- tetragonal Fe1 Pt2 V1 [P4/mmm]: PET-OMat-S (machine-learned potential) volume 14.0 Å³ per atom
- orthorhombic Ag3 F2 Se1 [Immm]: r²SCAN volume 16.8 Å³ per atom
- orthorhombic O3 W1 [Pnma]: HSE12s+SOC (remark: doubtful) computed band gap 1.71 eV; vs experiment: O3 W1 (phase not stated): band gap 2.7 eV (indirect, approximate)
- CdZn3Se2Te2 [Cm]: HSE06 shortest distance from Cd to its first shell of neighbours 2.658 Å, longest distance from Cd to its first shell of neighbours 2.806 Å
- monoclinic Al1 As5 Ga2 In2 [Cm]: HISS hole mass (harmonic mean over directions) 0.180 m_e, energy of mixing from Al3Ga2As5 and In3Ga2As5 in the Imm2 structure 2.970 meV/atom
- monoclinic Re2 S5 Te1 W1 [Cm]: optB86b-vdW density of states within about 0.2 eV of the Fermi level 0.307 states/eV per atom
- trigonal Cd2 F6 Zn1 [P3̄m1]: mBEEF (remark: doubtful) hole mass (harmonic mean over directions) 2.361 m_e
- monoclinic Ag3 Na1 S4 Sr2 [Cm]: r²SCAN hole mass (harmonic mean over directions) 0.555 m_e, highest zone-centre vibration of the computed cell 271.6 cm⁻¹
- Rh2O3(II)-type Ga₂O₃: LDA volume 9.3 Å³ per atom; vs experiment: Ga2O3 (C2/m): volume 10.44 Å³/atom (273 K, diffraction)
- Y2TeH4 [R-3m]: MACE-MPA-0 (machine-learned potential) bulk modulus 75 GPa
- cubic Mn1 Ni1 Ta1 Ti1 [F4̄3m], biaxially strained by -1% in the (001) plane: HSE06 computed band gap 0.00 eV
- monoclinic Ga₂S₃ [Cc], uniaxial strain ∥ [010]: -1.5%, transverse dimensions constant: r²SCAN energy relative to the unstrained cell 1.038 meV/atom, uniaxial stress, positive in tension -1.025 GPa
- Mg2AuN [R3m]: PET-OMAD-S (machine-learned potential) shear modulus (Hill average) 44.99 GPa, Young's modulus (Hill average) 116.2 GPa, elastic constant C11 169.5 GPa, elastic constant C12 57.26 GPa, elastic constant C13 60.21 GPa, elastic constant C33 145.5 GPa
- EuFeGe3 [I4mm]: PBEsol (remark: without LO-TO splitting) highest zone-center phonon 332 cm⁻¹
- tetragonal Ga1 N3 Sc2 [I4/mmm]: r²SCAN lowest optical phonon at the zone centre (negative if imaginary) -55.38 cm⁻¹
- rhombohedral Be1 Cd1 Mg2 S4 [R3m]: PBEsol lattice constant a 3.869 Å, lattice constant c 77.33 Å, density 2.964 g/cm³, mean distance to the nearest neighbour 2.329 Å